DFT results

compound, space group, case, experiment, method, result
MgNiO2, R-3m, (10-14) surface, -, r²SCAN, surface energy σ 1.11 J/m²
Sc2SbTe, R-3m, -, -, "r2SCAN, from the Fermi surface", ⟨ħω_p⟩ 3.95 eV
Y5Ge2O12, "C2/m, #12", -, -, "r2SCAN, harmonic", "maximum phonon energy ħω_max (r²SCAN) 681 cm-1; lowest wavenumber of the cell-doubling phonons calculated with r2SCAN (negative if imaginary) 76 cm-1; upper-to-lower edge frequency ratio of the lowest phonon band gap (r2SCAN, 1 if no gap) 1.01; volumetric heat capacity at 298 K in the harmonic approximation (r2SCAN) 2.56 MJ/(m³·K)"
Ba2BiO2(AsO4), Cmc21, -, -, HSE06, "theoretical smallest direct band-gap energy E_g,dir 4.10 eV; theoretical energy gap including spin-orbit interaction 3.81 eV; density ρ 5.66 g/cc; signed distance to the hull of all other phases (positive above) 26 meV atom⁻¹"
TaOBr3, P21/m, -, -, r²SCAN, ΔH_f -1.63 eV per atom
layered LiCoO2, R-3m, -, "bulk modulus = 149 GPa (powder, high-pressure X-ray diffraction)", r²SCAN, bulk elastic modulus 164 GPa
B2O3, "Imm2, #44", temperature: 300, "B2O3 (amorphous): thermal conductivity = 0.52 W/(m K) (298 K, hot-wire)", Boltzmann equation in the hybrid HSE06, "direction-averaged lattice thermal conductivity κ_lat at room temperature from the HSE06 phonon BTE 153.51 W/(m·K); HSE06 lattice thermal conductivity along the least conductive direction at room temperature 107.9 W/(m·K); highest-to-lowest directional ratio of lattice thermal conductivity κ_l at room temperature obtained by solving the BTE with HSE06 2.05; avg. phonon linewidth/frequency (300 K, BTE, HSE06) 0.35 %; relative weight of the Wigner coherence term in κ_lat at room temperature (BTE with the HSE06 hybrid functional) 0.12 %"
(110)-oriented NbV2O7 surface, "Pa-3, #205", -, -, r²SCAN, surface energy σ 0.76 J/m²
LiCuO2, "C2/m, #12", temperature: 300, -, r2SCAN+U, "largest principal value of the r2SCAN+U BTE lattice thermal conductivity tensor at room temperature 33.05 W/(m·K); average lattice thermal conductivity of the isotopically pure crystal at room temperature (BTE, r2SCAN+U) 15.61 W/(m·K); Γ_4ph/Γ_total of heat-carrying phonons at room temperature (r2SCAN+U, BTE) 15.4 %; thermal-conductivity-weighted median phonon mean free path Λ_50 at room temperature (Boltzmann transport, r2SCAN with Hubbard U) 15.9 nm; lattice thermal conductivity along the a axis at room temperature from the Boltzmann transport equation with r2SCAN+U 6.09 W/(m·K); lattice thermal conductivity along the b axis at room temperature (BTE, r2SCAN+U) 33.05 W/(m·K)"
Ge10Se3, Im-3, -, -, r2SCAN+rVV10, density ρ 5.38 g/cc; signed distance to the hull of all other phases (positive above) 33 meV atom⁻¹; E_coh per atom 3.82 eV per atom
ZrTi3Ta16N24, P312, -, -, "Meep, on r2SCAN", extinction ratio of the wire-grid polariser at a wavelength of 248 nm 60.5 dB; wire-grid transmittance T at λ = 248 nm 41 %
ZrNb2O, "P4/nmm, #129", spin-orbit: if heavy, -, r2SCAN with the coupling to phonons, "γ (r2SCAN, with SOC correction if any) 20.79 mJ/(mol K²)"
Li2Ti2O3, "R-3m, #166", -, -, r²SCAN, density ρ 4.30 g/cc; signed distance to the hull of all other phases (positive above) 142 meV atom⁻¹; E_coh per atom 5.36 eV per atom
Pb4HfTi3O12, I4mm, (310) surface, -, r²SCAN, surface energy σ 0.95 J/m²
Pb3Mg2GeV2O12, "I41/acd, #142", temperature: 300, -, r2SCAN+U, c-axis lattice thermal conductivity at room temperature from the Boltzmann transport equation with r2SCAN+U 1.02 W/(m·K)
BeSiB2N4, "I-42m, #121", -, -, r²SCAN, bulk elastic modulus 307 GPa